## MnKS$_{2}$ in C2/c, +1.6% uniaxial deformation along [100]
HSEsol results
magnetic moment: 0.50 μB/atom

## MnSeO$_{4}$ in Cmcm, magnetic moments reversed on every other (001) plane
HSE06 results
magnetic moment: 0.00 μB/atom

## MnZr$_{5}$Sb$_{9}$ in P4/n
PBE results
magnetic moment: 0.00 μB/atom

## spinel Ni$_{2}$GeO$_{4}$, magnetic moments reversed on every other (001) plane
PBEsol+U results
magnetic moment: 0.00 μB/atom

## IrMnSi in Pnma
LDA (VWN) results
magnetic moment: 1.06 μB/atom

## HfFe$_{2}$CaO$_{6}$ in R32
revTPSS results
magnetic moment: 0.59 μB/atom

## CoLiRbO$_{2}$ in Cccm
PBE+U results
magnetic moment: 0.00 μB/atom

## Ni$_{2}$PtFe$_{9}$ in P4/mmm
WC results
magnetic moment: 2.07 μB/atom

## FeNaO$_{2}$ in C2/m
r2SCAN+rVV10 results
remark: doubtful
magnetic moment: 0.00 μB/atom
experimental value: FeNaO2 (R-3m): saturation moment per atom = 1.25 μB (in a saturating field, pulsed-field magnetization to 25 T)

## CdMnS2 in Cm, -1.2% uniaxial strain along [100]
PBE results
magnetic moment: 0.00 μB/atom

## ordered W$_{0.5}$Mo$_{0.5}$Co$_{3}$ in P$\bar{6}$m2
MS2 results
magnetic moment: 0.50 μB/atom

## NiMnS$_{2}$ in Fd$\bar{3}$m
LDA results
magnetic moment: 0.72 μB/atom

## ilmenite TiNiO$_{3}$ in R$\bar{3}$, +2.4% uniaxial deformation along [1$\bar{1}$00]
PBE results
magnetic moment: 0.40 μB/atom
experimental value: unstrained TiNiO3 (R-3): saturation moment per atom = 0.446 μB (in a saturating field, 1.5 K, pulsed-field magnetisation)

## MnFeP2 in Cm
AM05 results
magnetic moment: 0.09 μB/atom

## PbRuBa$_{2}$O$_{6}$ in P4/mmm, +3.6% uniaxial deformation along [100]
PBE results
magnetic moment: 0.28 μB/atom

## Co$_{4}$Cr$_{3}$B$_{7}$ in Cmcm
PBE results
magnetic moment: 0.18 μB/atom

## TiVO4 in P-421m, +1.5% biaxial strain in the (001) plane
LDA results
magnetic moment: 0.16 μB/atom

## HfFe$_{2}$SrO$_{6}$ in R32
PBE results
remark: not the ground state
magnetic moment: 0.61 μB/atom

## TmMg$_{3}$ in Pm$\bar{3}$m
LDA results
magnetic moment: 0.31 μB/atom

## VCuP$_{2}$O$_{8}$ in P2$_{1}$/m
r²SCAN results
magnetic moment: 0.00 μB/atom

## cubic BaFeO3 in Pm-3m
RPBE results
magnetic moment: 0.75 μB/atom
experimental value: saturation moment per atom = 0.7 μB (cubic perovskite, powder, in a saturating field, magnetisation)

## CuNi$_{2}$Ga in Fm$\bar{3}$m, cell parameters taken from TiNi$_{2}$Cu
PBE results
magnetic moment: 0.00 μB/atom

## L12 Fe$_{3}$Ge
LDA results
magnetic moment: 1.58 μB/atom
experimental value: saturation moment per atom = 1.65 μB (cubic)

## SnNiO$_{3}$ in R3c
r²SCAN results
magnetic moment: 0.00 μB/atom